Crystal & Space group & Case & Functional & Remark & Result & measured \\
\hline
WAlO4 & P21/c & - & DFT-HSE06 & doubtful: a missing or small moment may come from starting with too little spin, or none & DOS near E$_F$ (about ±0.4 eV) 0.291 states/eV per atom & - \\
trigonal Ge$_3$Ga$_3$Sb$_3$SeS$_2$ & P31m, no. 157 & under uniaxial strain of +2% in the [11$\bar{2}$0] direction & MACE-MPA-0+D3(BJ) (machine-learned potential) & - & strain energy per atom 1.179 meV/atom; uniaxial stress (tension positive) 0.722 GPa & - \\
tetragonal KCuH$_2$ & I$\bar{4}$2d, no. 122 & - & MS1 & - & electron band mass 0.30 m₀ & - \\
tetragonal Y$_3$Fe$_2$In & P4/mmm, no. 123 & - & DFT-PBEsol & - & total magnetic moment per atom 0.47 μB per atom & - \\
cubic Y$_2$PdAg & Fm$\bar{3}$m, no. 225 & - & DFT-PBEsol & - & calculated E$_g$ 0.00 eV & - \\
MgRhPtAu & Pmmm & - & vdW-DF-cx & - & DOS near E$_F$ (about ±0.2 eV) 0.990 states/eV per atom; mean magnitude of the group velocity on the Fermi surface 3.619 10⁵ m/s & - \\
orthorhombic InGaS$_3$ & Cmc2$_1$, no. 36 & - & rVV10 & - & calculated direct band gap 1.390 eV & InGaS3 (P61): band gap = 2.73 eV (imaging spectroscopic ellipsometry) \\
tetragonal SrMgCuSi$_2$ & I$\bar{4}$m2, no. 119 & same cell size and shape as SrMgAuSi$_2$ & DFT (LDA) & - & DOS near E$_F$ (about ±0.2 eV) 0.239 states/eV per atom & - \\
rhombohedral Ra$_2$LaSbO$_6$ & R$\bar{3}$, no. 148 & - & DFT-PBEsol & - & lattice parameter a 6.150 Å; unit-cell parameter c 15.02 Å; calculated density 8.187 g/cc; mean nearest-neighbour distance 2.230 Å; shortest Ra–neighbor distance in the first coordination shell 2.952 Å; maximum distance from Ra to its first-shell neighbors 3.207 Å & - \\
tetragonal Ba$_2$MgS$_2$Br$_2$ & I4/mmm, no. 139 & +2% (100) biaxial strain, out-of-plane dimension fixed & DFT-r2SCAN & - & mean nearest-neighbour distance 2.858 Å; shortest Mg–neighbor distance in the first coordination shell 2.483 Å; maximum distance from Mg to its first-shell neighbors 2.533 Å & - \\
orthorhombic CuVO$_3$ & Cmcm, no. 63 & - & r2SCAN+D3(BJ)-ATM & - & DOS near E$_F$ (about ±0.2 eV) 0.226 states/eV per atom & - \\
tetragonal ordered Ga$_{0.5}$Al$_{0.5}$Sb & P$\bar{4}$m2, no. 115 & - & PET-OMAD-S (machine-learned potential) & - & bulk modulus K 48 GPa & - \\
rhombohedral ordered Ga$_{0.4}$Sc$_{0.4}$Al$_{0.2}$N & R3m, no. 160 & - & r2SCAN+D3(BJ)-ATM & - & calculated direct band gap 1.803 eV & - \\
orthorhombic Ca$_2$MgTe$_3$ & Cmcm, no. 63 & - & PET-OMAD-S (machine-learned potential) & doubtful: the cell and its end members may not have kept one structure & ΔH$_{mix}$ relative to MgTe (P63mc) and CaTe (P63mc) 26.76 meV/atom & - \\
monoclinic Sr$_2$LuWO$_6$ & C2/m, no. 12 & shear strain of +2.25% between the [100] and [010] directions & DFT-PBEsol & - & DOS near E$_F$ (about ±0.2 eV) 0.332 states/eV per atom; strain energy per atom 0.999 meV/atom; shear component of the stress tensor 1.104 GPa & - \\
Mg4ZnS2Te3 & R3m & - & DFT-HSE06 & - & calculated direct band gap 2.206 eV; orientationally averaged effective hole mass (harmonic average) 0.406 m₀ & - \\